compound  space group  case  method  remark  result  observed
SnSi5Ge6  #25  uniaxially strained by -1% along [100]  GGA-PBEsol  -  unit-cell edge length a 3.941 Å; b lattice parameter 11.97 Å; c-axis length 5.634 Å; D_calc 4.341 g/cm³; mean NN distance 2.409 Å; shortest Ge–neighbor distance in the first coordination shell 2.383 Å  -
MgIn4P4O  #215  -  GGA-PBEsol  -  mean density of states in a window of roughly ±0.2 eV centred on EF 0.592 states/eV per atom  -
CuH4CoO4  #2  uniaxially strained by +0.8% along [100]  rVV10  -  magnetization M 0.4 μ_B/atom  -
NiO2  R-3m  -1.2% biaxial strain in the (0001) plane  PBE+D3(BJ)  -  out-of-plane strain normal to (0001) 0.682 %  -
Ge2Bi2Te5  #8  (100) biaxial strain, ε = -2%  PET-OMat-S (machine-learned potential)  -  mean atomic volume 33 Å³/atom  -
MnCo  #221  (111) biaxial strain, ε∥ = +3%, ε⊥ = 0  SCAN  -  magnetization M 2.1 μ_B/atom  -
InGa3Se3S  P3m1  +1% biaxial strain in the (0001) plane  rev-vdW-DF2  -  hole conductivity effective mass (directional harmonic mean) 0.146 m₀; E_strained − E_unstrained 1.378 meV per atom; average in-plane stress (σxx + σyy)/2 (tensile > 0) 0.950 GPa  -
CaHgP  #189  -  GGA-PBEsol  -  formation enthalpy -0.6 eV per atom  -
Pb2TiSnO6  #25  -  LDA  doubtful: it includes the strain energy of another functional's geometry  formation enthalpy -2.2 eV per atom  -
VAu4  #87  (110) biaxial strain, ε = +1.2%  GGA-PBE  -  calculated bandgap 0.0 eV  -
In3Ga2AlAsN5  P3m1  at 8 GPa  PET-OMAD-S+D3(BJ) (machine-learned potential)  -  mean atomic volume 14 Å³/atom  -
Cu2ClI  #38  -  LDA  doubtful: it relaxed to a cell whose proportions differ from the given one's by over 8%  mean atomic volume 18 Å³/atom  -
Sn2Ge3Si3  #8  uniaxially strained by +0.5% along [100]  GGA-PBE  -  mean density of states in a window of roughly ±0.2 eV centred on EF 0.039 states/eV per atom; E_strained − E_unstrained 0.204 meV per atom; uniaxial stress (+ tensile, − compressive) 0.584 GPa  -
Zn4SeTe3  P3m1  -  WC  doubtful: it includes the strain energy of another functional's geometry  formation enthalpy -0.4 eV per atom  -
hexagonal Li3Sb  -  at p = 1.5 GPa  GGA-PBE  -  mean atomic volume 19 Å³/atom  Li3Sb (P63/mmc) at ambient pressure: volume 19.88 Å³/atom (diffraction)
Hf2Au3Ga3  #38  -  GGA-PBE  -  mean density of states in a window of roughly ±0.2 eV centred on EF 0.499 states/eV per atom  -